ordered Hf0.25Ti0.75N in Pm-3m, temperature: 300 K by r²SCAN -> upper cut-off frequency enclosing 50% of the integrated spectral thermal conductivity κ(ω) 104 cm^-1, upper cut-off frequency enclosing 90% of the integrated spectral thermal conductivity κ(ω) 187 cm^-1
BaSm2Se4 in Pnma by r2SCAN and r2SCAN+rVV10 -> maximum polar LO phonon wavenumber 219 cm^-1
8H-silicon carbide in P63mc by r²SCAN -> high-frequency relative permittivity 6.59, ionic part of the relative permittivity 3.31, refractive index (RI) 2.57, birefringence 0.031, reflectance in the transparent region below the gap 0.193, electronic polarisability 3.21 Å³ per formula unit [observed: SiC (8-layer polytype, P63mc): size of the birefringence = 0.0377 (doped, at 584 nm, interference fringes in a prism); SiC (phase not stated): electronic permittivity = 6.7 (approximate), refractive index = 2.6 (at 1550 nm, approximate)]
Nb3Rh in Pm-3n by r²SCAN -> Drude plasma frequency 3.9 eV, root-mean-square Fermi velocity 0.44 ×10⁶ m/s, spin-summed Fermi-level DOS 0.50 per eV per atom, λ 0.43, λtr 0.43, λtr-weighted median phonon energy 17 meV
Sr3Ga2P4 in Pnnm by HSE06 + spin-orbit coupling -> undoped electrical conductivity over relaxation time along the a axis at 600 K 1.5e-05 ×10¹⁸ per Ω m s, undoped electrical conductivity over relaxation time along the a axis at 900 K 0.0014 ×10¹⁸ per Ω m s, intrinsic b-axis conductivity per unit relaxation time (σb/τ) at T = 600 K 2.6e-05 ×10¹⁸ per Ω m s, intrinsic b-axis conductivity per unit relaxation time (σb/τ) at T = 900 K 0.0019 ×10¹⁸ per Ω m s, σcc/τ at zero doping and T = 600 K 0.00016 ×10¹⁸ per Ω m s, σcc/τ at zero doping and T = 900 K 0.014 ×10¹⁸ per Ω m s
Na3WO4F in Pnma by r²SCAN -> ω_max 956 cm^-1, average phonon frequency ⟨ω⟩ 309 cm^-1, Debye temperature ΘD based on the mean phonon frequency ⟨ω⟩ 593 K, widest gap in the phonon density of states 437 cm^-1, phonon zero-point energy EZP 57.5 meV/atom, specific heat capacity at constant volume cV (T = 298 K) 0.542 J g⁻¹ K⁻¹
C14H14CdN4S2 in P21/c by r2SCAN+rVV10 -> cadmium phonon band centre 105 cm^-1, carbon phonon band centre 822 cm^-1, nitrogen phonon band centre 627 cm^-1, hydrogen phonon band centre 1642 cm^-1, sulfur phonon band centre 228 cm^-1
chalcopyrite CuBSe2 in I-42d by r²SCAN -> thermal pressure slope ∂Pth/∂T along a at 300 K 3.0 MPa/K, thermal pressure coefficient along the b axis at 300 K 3.0 MPa/K, thermal pressure slope ∂Pth/∂T along c at 300 K 2.1 MPa/K
CuInTeS in R3m by r2SCAN + spin-orbit coupling (remark: The undoped crystal's own electrons and holes change the coefficient by 10 μV/K or more up to 10²¹ per cm³ at 300 K, up to 10²¹ at 600 K and up to 10²¹ at 900 K, and the second set's often at heavier doping and lower temperature too. Those values, of which some even have their sign reversed, hang on the overlap, and on giving electrons and holes the same relaxation time. r2SCAN can close a real gap. HSE06 gives these bands no gap) -> intrinsic thermopower at 300 K with a scattering rate proportional to the density of states -5 μV K⁻¹, intrinsic thermopower at 600 K with a scattering rate proportional to the density of states -9 μV K⁻¹, intrinsic thermopower at 900 K with a scattering rate proportional to the density of states -12 μV K⁻¹
SnGe4O9 in C2 by r²SCAN -> electron–LO-phonon coupling constant αe 4.89, polaron binding energy for electrons 239 meV, hole Fröhlich coupling constant 7.43, mean longitudinal optical phonon energy 45 meV
MgFeF6 in P-1, at 300 K by r2SCAN+U -> phononic part of the thermal conductivity for heat flow along the crystallographic a axis 4.4 W m⁻¹ K⁻¹, lattice thermal conductivity κl in the b direction 3.8 W m⁻¹ K⁻¹, phonon thermal conductivity parallel to c 5.4 W m⁻¹ K⁻¹
shandite-type Pd3Pb2S2, hole transport by r2SCAN + spin-orbit coupling (remark: The undoped crystal's own electrons and holes change the coefficient by 10 μV/K or more up to 10²¹ per cm³ at 300 K, up to 10²¹ at 600 K and up to 10²¹ at 900 K, and the second set's often at heavier doping and lower temperature too. Those values, of which some even have their sign reversed, hang on the overlap, and on giving electrons and holes the same relaxation time. r2SCAN can close a real gap) -> S (600 K, doping 1e+18 cm⁻³) -32 μV K⁻¹, S (600 K, doping 1e+19 cm⁻³) -32 μV K⁻¹, S (600 K, doping 1e+20 cm⁻³) -28 μV K⁻¹, S (600 K, doping 1e+21 cm⁻³) 10 μV K⁻¹